Calculated properties

CsRbLi4As2 (cesium rubidium lithium arsenide) (#25) was studied in PBEsol, where its cell volume per atom equals 25.6 Å^3/atom. Within r2SCAN+rVV10+SOC, MgBe3SeTe3 (#160) (uniaxially strained by -2.4% along [0001]) is found to have a cell volume per atom of 23.2 Å^3/atom. Within TM, La2OSe2 (#72) is found to have a cell volume per atom of 24.0 Å^3/atom. Within r²SCAN, Y2NBi (#129) ((110) plane strained biaxially by +1%) is found to have a cell volume per atom of 23.8 Å^3/atom. Within LDA, Al2InGaN4 (aluminum indium gallium nitride) (#38) is found to have a cell volume per atom of 11.6 Å^3/atom. Within r²SCAN, YScN2 (yttrium scandium nitride) (#65) is found to have a cell volume per atom of 13.1 Å^3/atom. Within AM05, LiBaBi intermetallic (#187) is found to have a cell volume per atom of 33.0 Å^3/atom. Within MACE-MPA-0 (machine-learned potential), FeCo2AlC (iron cobalt aluminum carbide) (#123) ((100) plane strained biaxially by -2%) is found to have a cell volume per atom of 10.1 Å^3/atom. Within r²SCAN, Zn3Al intermetallic (#187) is found to have a cell volume per atom of 14.9 Å^3/atom. Pt2Mo-type Ni2V (#71) (uniaxially strained by +1% along [001]) was studied in vdW-DF3-opt2, where its cell volume per atom equals 11.2 Å^3/atom. Experimentally, unstrained Ni2V (Immm) has a volume of 11.57 Å³/atom (diffraction). Ga7Sb5As2 (R3m) (at 1 GPa) was studied in r²SCAN, where its cell volume per atom equals 26.6 Å^3/atom. LuSeF (#63) was studied in PET-MAD-S 1.6 (machine-learned potential), where its cell volume per atom equals 20.4 Å^3/atom. InAlAsSb (Pmm2) was studied in r2SCAN-L, where its cell volume per atom equals 28.7 Å^3/atom. ScZrRuPt intermetallic (#216) ((001) plane strained biaxially by +2%) was studied in LDA, where its cell volume per atom equals 16.8 Å^3/atom. Within HISS, Sc2PBi (P63/mmc) (+1% biaxial strain in the (11-20) plane) is found to have a cell volume per atom of 22.8 Å^3/atom. Within PET-MAD-S 1.6 (machine-learned potential), PbTl2Br2I2 (#12) is found to have a cell volume per atom of 39.4 Å^3/atom. Within MACE-MPA-0 (machine-learned potential), ZrNa2Rb2S3Se (#1) is found to have a cell volume per atom of 36.1 Å^3/atom. CdMgSTe (#156) was studied in r2SCANh, where its cell volume per atom equals 29.0 Å^3/atom. In2SnS (indium tin sulfide) (#122) ((001) plane strained biaxially by +0.75%) was studied in PBEsol, where its cell volume per atom equals 30.7 Å^3/atom. Within HSE06, CsAgAlF6 (cesium silver aluminum fluoride) (#5) is found to have a cell volume per atom of 18.8 Å^3/atom. Measurements on CsAgAlF6 (Pnma) find a volume of 15.37 Å³/atom (diffraction). Within PET-MAD-S 1.6 (machine-learned potential), La3Pb2Ga intermetallic (#164) is found to have a cell volume per atom of 31.0 Å^3/atom. PdTl2Cl6 (palladium thallium chloride) (#225) was studied in HSE06, where its cell volume per atom equals 27.7 Å^3/atom. CsRbMg2P2 (cesium rubidium magnesium phosphide) (#99) was studied in PET-OMAD-S (machine-learned potential), where its cell volume per atom equals 27.2 Å^3/atom. Within PBEsol, PtAg2Cu intermetallic (#65) is found to have a cell volume per atom of 15.0 Å^3/atom. Ag2Zn intermetallic (#139) was studied in HSE06, where its cell volume per atom equals 16.6 Å^3/atom. Within HSE06, CdZn2Se2Te (#36) is found to have a cell volume per atom of 26.8 Å^3/atom. Within LDA, wurtzite indium(III) arsenide (#186) ((0001) plane strained biaxially by -1.5%) is found to have a cell volume per atom of 26.7 Å^3/atom. As measured, unstrained InAs (F-43m) has a volume of 27.79 Å³/atom (diffraction). Within SevenNet-l3i5 (machine-learned potential), CrBa2TeO6 (#225) is found to have a cell volume per atom of 14.0 Å^3/atom. Hg5S4Te (#82) was studied in PET-OMat-S+D3(BJ) (machine-learned potential), where its cell volume per atom equals 27.6 Å^3/atom. AgCuPbSiTe4 (I-4) was studied in PBEsol, where its cell volume per atom equals 30.6 Å^3/atom. Within GFN1-xTB (tight binding), SnSi7 (tin silicide) (#25) is found to have a cell volume per atom of 23.0 Å^3/atom. CdGe3C2 (#156) (at a pressure of 5 GPa) was studied in r²SCAN, where its cell volume per atom equals 15.9 Å^3/atom.